Computed values

Task: estimate the PBE result for Al3BN2As2 (Pmm2).
Answer: formation energy per atom -0.30 eV/atom

Q: What does PET-OMat-S (machine-learned potential) give for Ti5Nb2N7 (C2/m, No. 12)?
A: The mean atomic volume is 10.0 Å3/atom.

Task: estimate the r2SCAN+rVV10 result for SnPt2S6 (P-3m1, No. 164) (remark: without LO-TO splitting).
Answer: highest optical phonon frequency at Γ 368 cm-1

Task: estimate the LDA (VWN) result for an isolated sheet of ordered GeS0.5Se0.5.
Answer: directionally averaged hole effective mass (harmonic mean) 0.178 m0

Q: What does PBEsol give for MgIn2TiO6 (P4/mmm, No. 123)?
A: The formation energy per atom is -1.70 eV/atom.

Q: What does GFN1-xTB (tight binding) give for In2PAs (P3m1) (remark: without LO-TO splitting)?
A: The highest optical phonon frequency at Γ is 328 cm-1.

As measured, Cd0.5Zn0.5S0.5Se0.5 (wurtzite, P63mc) has a band gap of 2.43 eV (film, 300 K, optical transmission).
Q: What does PBEsol give for ordered Cd0.5Zn0.5S0.5Se0.5 (P3m1, No. 156)?
A: The calculated energy gap is 1.12 eV.

Q: What does vdW-DF-cx give for ordered Sc0.5Al0.5N (C2/m, No. 12) (+1.6% biaxial strain in (010), no Poisson relaxation)?
A: The electron band mass is 0.36 m0.

Task: estimate the PBEsol result for ordered TiSi0.5Ge0.5 (P2/m, No. 10) (biaxially strained by +1.5% in the (001) plane).
Answer: lowest zone-center optical phonon frequency (negative if imaginary) 85.68 cm-1

Q: What does SevenNet-l3i5 (machine-learned potential) give for MoReC2Te2 (P2/m, No. 10) (remark: doubtful: it relaxed to a cell whose proportions differ from the given one's by over 8%)?
A: The mean atomic volume is 18.3 Å3/atom.

Task: estimate the PET-OMat-S (machine-learned potential) result for YbMg2Sb2 (P-3m1, No. 164) (+1.5% biaxial strain in (0001), no Poisson relaxation) (remark: doubtful: it relaxed to a cell whose proportions differ from the given one's by over 8%).
Answer: lowest zone-center optical phonon frequency (negative if imaginary) 82.00 cm-1

Q: What does PBE give for MnFe2Ge (R-3m, No. 166) (biaxially strained by -3% in the (0001) plane) (remark: doubtful)?
A: The electronic DOS in a window of about ±0.4 eV centered on the Fermi energy is 0.748 states/eV per atom, the maximum atom-resolved spin moment is 2.469 Bohr magnetons, the energy difference ΔE with respect to the unstrained lattice is 32.25 meV/atom and the average in-plane stress (σ_xx + σ_yy)/2 (tensile > 0) is -15.64 GPa.

Q: What does AM05 give for ordered LiTa0.5Nb0.5O3 (C2, No. 5) (remark: doubtful)?
A: The directionally averaged hole effective mass (harmonic mean) is 1.415 m0.

Q: What does r2SCAN give for Y2Pb2O7 (Fd-3m, No. 227)?
A: The formation energy per atom is -2.05 eV/atom.

Task: estimate the r2SCAN result for ordered ZnS0.25Te0.5Se0.25 (Pmm2, No. 25).
Answer: density ρ 5.281 g/cm3, mean nearest-neighbour (NN) spacing 2.463 angstrom, unit-cell edge length a 4.126 angstrom, b 8.258 angstrom, c-axis length 5.794 angstrom and mean distance between the zinc site and the 4 closest atoms 2.525 angstrom

Q: What does LDA give for wurtzite AlSb (input structure: wurtzite (B4)) (remark: doubtful: it includes the strain energy of another functional's geometry)?
A: The energy relative to the rock-salt phase is -139.1 meV/atom.

Task: estimate the r2SCAN result for Sc5AlN6 (P31m, No. 157) (remark: doubtful: it includes the strain energy of another functional's geometry).
Answer: formation energy per atom -1.95 eV/atom

Task: estimate the r2SCAN result for ordered Cs0.5Rb0.5H (P4/mmm, No. 123).
Answer: mean atomic volume 25.4 Å3/atom

Q: What does HSE06@PBE give for Zn2SSe (P3m1) (-1.5% biaxial strain in the (0001) plane)?
A: The calculated E_g^dir is 2.763 eV.

Task: estimate the GLLB-SC result for an isolated sheet of ordered W0.5Mo0.5Se2 (ε_biax = +1% in plane).
Answer: directionally averaged hole effective mass (harmonic mean) 0.483 m0

Q: What does BLYP give for InGaAlP3 (P3m1, No. 156)?
A: The calculated E_g^dir is 0.669 eV.

Task: estimate the r2SCAN result for Nb3W3C5 (Cm) (-1.6% biaxial strain in the (001) plane).
Answer: calculated energy gap 0.00 eV

When SiC (P63mc) is measured, the density is 3.2 g/cm³ (2H wurtzite, single crystal, X-ray density, X-ray diffraction) and a = 3.082, c = 5.039 Å (α, hexagonal).
Q: What does r2SCAN give for 2H-SiC (input structure: wurtzite (B4))?
A: The density ρ is 3.223 g/cm3, the mean nearest-neighbour (NN) spacing is 1.883 angstrom, the unit-cell edge length a is 3.075 angstrom, the c-axis length is 5.047 angstrom and the shortest interatomic distance involving Si is 1.883 angstrom.

Q: What does PBE give for Li8PbGeO8 (Amm2, No. 38)?
A: The density ρ is 4.029 g/cm3, the mean nearest-neighbour (NN) spacing is 1.909 angstrom, the unit-cell edge length a is 6.349 angstrom, the b is 8.131 angstrom, the c-axis length is 7.397 angstrom and the mean distance between the lead site and the 4 closest atoms is 2.092 angstrom.

Task: estimate the RPBE result for GeIn2S2Te2 (I-4m2) (remark: doubtful).
Answer: electronic DOS in a window of about ±0.2 eV centered on the Fermi energy 0.249 states/eV per atom

Task: estimate the LDA result for SnMoSe4 (P2/m, No. 10).
Answer: electronic DOS in a window of about ±0.2 eV centered on the Fermi energy 0.554 states/eV per atom

Q: What does PBE+D3(BJ) give for β-BiI (+4.5% biaxial strain in (001), no Poisson relaxation)?
A: The mean nearest-neighbour (NN) spacing is 3.117 angstrom, the shortest Bi–neighbor distance in the first coordination shell is 3.078 angstrom and the longest Bi bond length in the first coordination shell is 3.164 angstrom.

Task: estimate the PBE+D3(BJ) result for Ga4TeSe3 (P3m1) (remark: without LO-TO splitting).
Answer: highest optical phonon frequency at Γ 296 cm-1

Task: estimate the PBE+U result for GdCr6Ga6 (Immm).
Answer: maximum atom-resolved spin moment 6.910 Bohr magnetons

Q: What does HSE06 give for a sheet of MoS2?
A: The conduction band minimum below the vacuum level is 4.06 eV.

Task: estimate the r2SCAN result for stannite Cu2CdSnS4 (I-42m, No. 121) (biaxially strained by -2.4% in the (001) plane).
Answer: energy difference ΔE with respect to the unstrained lattice 6.231 meV/atom and average in-plane stress (σ_xx + σ_yy)/2 (tensile > 0) -1.928 GPa

Task: estimate the PBEsol result for TaC (R3m, No. 160).
Answer: electronic DOS in a window of about ±0.4 eV centered on the Fermi energy 0.410 states/eV per atom